Computed values

CaAl2O4 (space group P21/m), +1.6% biaxial strain in the (001) plane by r2SCAN -> V/N 10.6 Å^3/atom [experiment: unstrained CaAl2O4 (P21/c): volume 12.76 Å³/atom (diffraction)]